DFT results

compound & space group & observed & theory & remark & formation energy [eV/atom] \\
\hline
orthorhombic intermetallic Ca$_2$NiPtGa & Imm2, No. 44 & - & MS-PBEl & - & -0.62 \\
orthorhombic potassium silver oxide (KAgO$_2$) & Pmmm, No. 47 & - & SevenNet-l3i5+D3(BJ) (machine-learned potential) & - & -0.71 \\
hexagonal sodium gold iodide (NaAuI$_2$) & P6$_3$/mmc, No. 194 & - & r2SCAN meta-GGA & - & -0.83 \\
tetragonal Sc$_3$SiO & P4/mbm, No. 127 & - & MACE-MPA-0 (machine-learned potential) & - & -1.60 \\
tetragonal copper mercury aluminum selenide (CuHg$_2$AlSe$_4$) & I$\bar{4}$2m, No. 121 & - & optB88-vdW & doubtful: it includes the strain energy of another functional's geometry & -0.46 \\
tetragonal intermetallic Mg$_2$LuZn$_4$ & I4/mmm, No. 139 & - & DFT (PBEsol) & - & -0.17 \\
cubic cadmium hafnium nitride (CdHf$_3$N$_4$) & Pm$\bar{3}$m, No. 221 & - & DFT (PBEsol) & - & -1.29 \\
CuAu-ordered Ga$_{0.5}$Al$_{0.5}$As & - & - & HSE06 hybrid DFT & doubtful: it includes the strain energy of another functional's geometry & -0.55 \\
tetragonal intermetallic BaMgAu & P4/nmm, No. 129 & - & optB86b-vdW & - & -0.58 \\
monoclinic TiTe$_3$ (titanium tritelluride) & P2$_1$/m, No. 11 & - & rVV10 & - & -0.44 \\
trigonal ZrWSSe$_3$ & P3m1, No. 156 & - & r2SCAN+rVV10 & - & -1.01 \\
orthorhombic ordered SnS$_{0.25}$Se$_{0.75}$ & Pmmm, No. 47 & - & DFT (PBEsol) & - & -0.45 \\
PtGe & P213 & PtGe (Pnma): formation enthalpy = -90.79 kJ/mol (direct synthesis calorimetry) & PET-OMAD-S (machine-learned potential) & - & -0.32 \\
trigonal ordered HgSe$_{0.5}$Te$_{0.5}$ & P3m1, No. 156 & - & DFT (PBEsol) & - & -0.16 \\
ZnYPd2 & P4/mmm & - & DFT (PBEsol) & - & -0.68 \\
trigonal GeAs$_4$STe$_6$ & P$\bar{3}$m1, No. 164 & - & DFT-LDA & doubtful: it includes the strain energy of another functional's geometry & -0.04 \\
monoclinic zirconium tantalum silicide (Zr$_3$TaSi$_4$) & Pm, No. 6 & - & HSE06 hybrid DFT & - & -0.89 \\
cubic intermetallic ScRhNiCd & F$\bar{4}$3m, No. 216 & - & r2SCAN meta-GGA & - & -0.48 \\
Rh2CuSi2 & P4/mbm & - & r2SCAN+rVV10 & - & -0.57 \\
orthorhombic ordered Hf$_{0.5}$Ti$_{0.5}$C & Pmmn, No. 59 & - & AM05 & - & -0.90 \\
trigonal ordered Ga$_{0.5}$Al$_{0.5}$As$_{0.5}$Sb$_{0.5}$ & P3m1, No. 156 & - & HSE06 hybrid DFT & doubtful: it includes the strain energy of another functional's geometry & -0.38 \\
tetragonal magnesium gallium silicide (MgGa$_2$Si$_2$) & I4/mmm, No. 139 & - & MACE-MPA-0 (machine-learned potential) & - & 0.17 \\
trigonal titanium palladium telluride (TiPdTe$_4$) & P$\bar{3}$m1, No. 164 & - & rSCAN & - & -0.55 \\
MnCo3 & Pm-3m & - & DFT-LDA & - & -0.01 \\